With HSE06, we obtain for the (100) face of YAgS₂ (C2) (d_slab = 10.0 Å) a computed energy band gap of 2.95 eV.
With HSE06, we obtain for the (110) face of MoRh₂Zn (P4/mmm) (d_slab = 7.9 Å) a computed energy band gap of 0.00 eV.
Calculations on Ga5P3As2 (Cm) with BEEF-vdW (remark: doubtful: the result may owe much to the strain of another method's geometry) yield a computed energy band gap of 1.19 eV. Experimentally, GaAs0.4P0.6 (alloy, F-43m) has a band gap of 2.1 eV (300 K).
With AM05, we obtain for the (110) face of Au₂AgAl (P4/mmm) (d_slab = 8.7 Å) a computed energy band gap of 0.00 eV.
Calculations on Al₅InN₅As (Cm) with HSE06 yield a computed energy band gap of 2.77 eV.
Calculations on the (010) surface of CdHg4S5 (Cm) (8.3 Å film) with HSEsol yield a computed energy band gap of 1.65 eV.
With BEEF-vdW, we obtain for Ti2InS (R3m) a computed energy band gap of 0.00 eV.
Calculations on the (10-10) surface of In2GaN3 (P-3m1) (8.3 Å film) with r2SCAN yield a computed energy band gap of 0.00 eV.
Calculations on Hf₄NiGe (I422) with r2SCAN-L yield a computed energy band gap of 0.00 eV.
With LDA, we obtain for the (100) face of Al₅NP₃As (Imm2) (d_slab = 3.8 Å) a computed energy band gap of 1.14 eV.
Calculations on GeSi₂ (P2₁/m) with rev-vdW-DF2 yield a computed energy band gap of 0.45 eV.
With LDA, we obtain for the (100) face of ordered GeS₀.₅Te₀.₅ (P2₁/m) (d_slab = 17.3 Å) (remark: doubtful: the cells may differ in a second way, such as a distortion that only some of them made, so their differences needn't come from the stated change) a computed energy band gap of 0.88 eV.
Calculations on the (001) face of Pt₈Ge (I4/mmm) (d_slab = 5.9 Å) with HSE06 yield a computed energy band gap of 0.00 eV.
Calculations on FeCoPBr (Pmm2) with rev-vdW-DF2 yield a computed energy band gap of 0.00 eV.
Calculations on La₂Y₂PtCu₃ (Pmm2) with HSE06 yield a computed energy band gap of 0.00 eV.
With AM05, we obtain for a (100) thin film of YPdBC (≈9-Å-thick layer with the outermost Pd substituted by Rh, indices in the ordered crystal's lattice basis) a computed energy band gap of 0.00 eV.
With PBEsol+DMFT, we obtain for the (100) surface of RbCuF3 (I4/mcm) (5.9 Å film) a computed energy band gap of 5.09 eV.
With N12-SX, we obtain for ordered Ba₀.₅Ca₀.₅B₂F₈ (C2/m) a computed energy band gap of 10.50 eV.
Calculations on a (100) thin film of YTi₂Ir₂ (≈8-Å-thick layer with the outermost Ir substituted by Rh, indices in the ordered crystal's lattice basis) with PBEsol yield a computed energy band gap of 0.00 eV.
Calculations on the (110) surface of Co3PdNi2 (P4/mmm) (3.5 Å film) with HSE06 yield a computed energy band gap of 0.00 eV.
Calculations on the (100) face of TbAg₂Si₂ (I4/mmm) (d_slab = 4.1 Å) with HSE06 yield a computed energy band gap of 0.00 eV.
Calculations on a sheet of ilmenite-type SnTiO3 (R-3) (1 layer) with LDA yield a computed energy band gap of 2.08 eV. In the lab, bulk SnTiO3 (R-3) shows a band gap of 1.82 eV (powder, diffuse reflectance).
Calculations on Au₁₂InSi (R3̄) with HSE06 yield a computed energy band gap of 0.00 eV.
With B1WC, we obtain for Na₂LaYTe₂S₂ (P2/m) a computed energy band gap of 2.22 eV.
Calculations on the (101̄0) face of NiAuIn₂ (P3̄m1) (d_slab = 14.4 Å) with PBEsol yield a computed energy band gap of 0.00 eV.
Calculations on the (112̄0) face of MgCN₂ (magnesium carbodiimide) (P6₃/mmc) (d_slab = 6.5 Å) with r2SCAN+rVV10 yield a computed energy band gap of 3.83 eV.
Calculations on the (10-11) surface of Ni2AuSn4 (R-3m) (3.6 Å film) with r2SCAN+rVV10 yield a computed energy band gap of 0.00 eV.
With MGGAC, we obtain for NaAgBaFeV2O8 (P3m1) a computed energy band gap of 1.66 eV.
With r2SCAN, we obtain for CsRbKCdF₅ (Imm2) a computed energy band gap of 5.07 eV.
With CAM-B3LYP, we obtain for ZnCdSnGeAs4 (P1) a computed energy band gap of 2.72 eV.
With r2SCAN, we obtain for the (10-10) surface of Sc3FeGa3Sn2 (P-62m) (12.0 Å film) a computed energy band gap of 0.00 eV.
Calculations on the (100) face of Sc₄Zr₅ (I4/mmm) (d_slab = 9.5 Å) with r2SCAN+D3(BJ)+SOC yield a computed energy band gap of 0.00 eV.